Computed values

## Heusler Ni2TiIn
PBE results
average volume per atom: 14 Å3/atom

## A15 V3Si
PBEsol results
bulk elastic modulus: 212 GPa
expt.: bulk modulus 177 GPa

## Cs3As (P63cm)
revPBE+D3 results
average volume per atom: 48 Å3/atom
expt.: volume 46.77 Å³/atom (293 K, diffraction)

## Fe3P (I-4)
vdW-DF-cx results
average volume per atom: 11 Å3/atom

## KLuW2O8 (C2/c)
r2SCAN+D4 results
maximum Gamma-point phonon wavenumber with the LO-TO correction: 948 1/cm

## wolframite-type MgMoO4
LDA results
remark: of the electrons alone, at long wavelengths
n: 2.22
birefringence magnitude: 0.279
expt.: MgMoO4 (C2/m): refractive index 1.84 (powder, at 589 nm, greatest principal value, grain immersion in white light)

## honeycomb Li2IrO3
PBE0 results
cell length a: 5.177 Å
cell length b: 8.805 Å
lattice parameter c: 5.113 Å
lattice parameter β: 110.24 °
expt.: a = 5.17, b = 8.937, c = 5.123 Å (powder XRD, on the paper's own axes)

## Na3MoO4Cl (P4/nmm, no. 129), r2SCAN-optimized structure
HISS results
theoretical lowest direct bandgap: 6.66 eV

## α-Sn (Fd-3m)
r2SCAN+D3 results
remark: without LO-TO splitting
ω_max(Γ): 192 1/cm
expt.: Sn (alpha-Sn, diamond structure, Fd-3m): highest zone-centre phonon 197 cm⁻¹ (film, Raman spectroscopy)

## rhombohedral perovskite PrAlO3
r2SCAN+D3 results
remark: 4f levels left out
theoretical electronic band gap: 4.5 eV

## rock salt RbF (Fm-3m, no. 225)
r2SCAN+D4 results
remark: without LO-TO splitting
ω_max(Γ): 160 1/cm
expt.: highest zone-centre phonon 156 cm⁻¹ (far-infrared reflection)

## GaSb
r2SCAN0 results
formation enthalpy: -0.3 eV per atom
expt.: formation enthalpy -41.8 kJ/mol, or -0.217 eV/atom (298 K)

## double perovskite Sr2YbNbO6
r2SCAN+rVV10 results
local spin moment on Yb: 0.94 μ_B

## spinel NiCr2O4 (Fd-3m, no. 227)
PBE+U results
formation enthalpy: -2.0 eV per atom
expt.: formation enthalpy -1375.7 kJ/mol (cubic, 298 K)

## hcp Y (P63/mmc)
rVV10 results
magnetic moment: 0.0 μ_B/atom

## C15 NbCo2 (Fd-3m, no. 227)
optB86b-vdW results
magnetic moment: 0.0 μ_B/atom

## Sb5O7I (P2_1/c, no. 14)
MS2 results
formation enthalpy: -1.2 eV per atom

## rock-salt PbSe (Fm-3m)
LDA results
bulk elastic modulus: 58 GPa
expt.: bulk modulus 50 GPa

## Ag2Mo2O7 (P-1)
PBE+U results
remark: it relaxed far from the starting structure
cell length a: 6.083 Å
cell length b: 7.944 Å
lattice parameter c: 7.667 Å
interaxial angle alpha: 116.43 °
lattice parameter β: 93.43 °
γ: 100.95 °
expt.: a = 6.091, b = 7.459, c = 7.667 Å (single crystal, 150 K, single-crystal XRD, on the paper's own axes)

## AsSeI (P2_1/c, no. 14)
BEEF-vdW results
remark: it relaxed far from the starting structure
formation enthalpy: -0.2 eV per atom

## Th3P4-type Nd3Te4
PBEsol results
formation enthalpy: -1.5 eV per atom

## Cs2Ba3(P2O7)2 (P2_12_12_1, no. 19)
LAK results
average volume per atom: 18 Å3/atom
expt.: volume 17.60 Å³/atom (296 K, diffraction)

## MnV2O4 (Fd-3m)
PBE results
bulk elastic modulus: 170 GPa

## β-Bi2Mo2O9
MS2 results
average volume per atom: 15 Å3/atom
expt.: volume 14.81 Å³/atom (diffraction)